According to BEEF-vdW, BeZnGe2N4 (space group I-4) (at 3 GPa) has a mean atomic volume of 10 Å^3/atom.
According to r2SCAN, ordered In0.4Ga0.2Al0.4N (space group R3m) (-1% uniaxial strain along [1-100]) has a mean atomic volume of 13 Å^3/atom.
According to PBEsol, YPdAu4 (space group R3m) has a mean atomic volume of 18 Å^3/atom.
At the LDA level, NiAl2 (space group P21/m) shows a mean atomic volume of 13 Å^3/atom.
According to PBEsol, ordered HgSn0.5Ge0.5As2 (space group I-4) has a mean atomic volume of 27 Å^3/atom.
At the HSE06 level, ordered Ba0.5Sr1.5MgSb2 (space group Cm) shows a mean atomic volume of 35 Å^3/atom.
At the PBEsol level, CuPSe (space group Pnma) shows a mean atomic volume of 19 Å^3/atom.
According to PET-OMAD-S (machine-learned potential), La2SnSe4 (space group C2/m) has a mean atomic volume of 31 Å^3/atom.
According to HSE06, In2Al4N5As (space group Cm) has a mean atomic volume of 14 Å^3/atom.
According to PBEsol, luzonite-type In0.25Ga0.75N (+1% uniaxial strain along [110]) has a mean atomic volume of 12 Å^3/atom.
According to PET-OMat-S (machine-learned potential), Sc3FeO (space group Pm-3m) (-1.5% biaxial strain in the (111) plane) has a mean atomic volume of 17 Å^3/atom.
At the EAM (force field) level, Ta5MoPt2 (space group P-4m2) shows a mean atomic volume of 18 Å^3/atom.
According to PBEsol, SiSn (space group P63mc) (-1.5% biaxial strain in the (0001) plane) has a mean atomic volume of 26 Å^3/atom.
At the PBEsol level, La2AsTe (space group P4/mmm) shows a mean atomic volume of 31 Å^3/atom.
At the r2SCAN level, KTO (space group R-3) shows a mean atomic volume of 15 Å^3/atom. Measurements on KTaO3 (Pm-3m) find a volume of 12.69 Å³/atom (298 K, diffraction).
At the PBEsol level, LiAgPb2Cl6 (space group R3) shows a mean atomic volume of 26 Å^3/atom.
According to LDA, V3W5 (space group Im-3m) has a mean atomic volume of 14 Å^3/atom.
At the PET-OMAD-S (machine-learned potential) level, Pb3Zn2SeTe4 (space group R3m) shows a mean atomic volume of 28 Å^3/atom.
At the PBEsol+D3(BJ) level, RbAu3S2 (space group P-3m1) shows a mean atomic volume of 24 Å^3/atom.
According to rMS-RPBEl, Ag4SnBi (space group P4/mmm) has a mean atomic volume of 21 Å^3/atom.
According to PET-OMAD-S (machine-learned potential), ZrNbV4 (space group F-43m) has a mean atomic volume of 15 Å^3/atom.
At the PET-OMat-S+D3(BJ) (machine-learned potential) level, ZrSiC2 (space group P3m1) shows a mean atomic volume of 13 Å^3/atom.
According to PET-OMat-S (machine-learned potential), zinc metagermanate (space group C2/m) has a mean atomic volume of 11 Å^3/atom.
At the MACE-MPA-0 (machine-learned potential) level, Gd3ZrO (space group P-4m2) shows a mean atomic volume of 23 Å^3/atom.
At the LDA level, MgGa2SiN4 (space group I-42m) (at 9 GPa) shows a mean atomic volume of 10 Å^3/atom.
At the HSE06 level, MgPtPd2 (space group P4/mmm) shows a mean atomic volume of 15 Å^3/atom.
According to PBEsol, InGaBAlP4 (space group Pm) (-1.2% uniaxial strain along [001]) has a mean atomic volume of 19 Å^3/atom.
According to rSCAN, Zr6PtSi2 (space group P-62m) has a mean atomic volume of 20 Å^3/atom.
According to PBEsol, LiYSe2 (space group R3m) has a mean atomic volume of 23 Å^3/atom.
According to r2SCAN, SiN2 (space group Pa-3) (+2.4% biaxial strain in the (001) plane) has a mean atomic volume of 8 Å^3/atom.
According to r2SCAN, ZrIn6 (space group Fm-3m) has a mean atomic volume of 25 Å^3/atom.
According to r2SCAN, lithium azide (space group C2/m) has a mean atomic volume of 11 Å^3/atom.